* tetragonal Nb3CuFe2 (P4/mmm, No. 123): SevenNet-l3i5 (machine-learned potential) (remark: doubtful: it relaxed to a cell whose proportions differ from the given one's by over 8%) mean atomic volume 14.9 Å³ per atom
* Nb3B4 (Immm): PET-OMat-S (machine-learned potential) mean atomic volume 10.6 Å³ per atom [experiment: volume = 10.97 Å³/atom (diffraction)]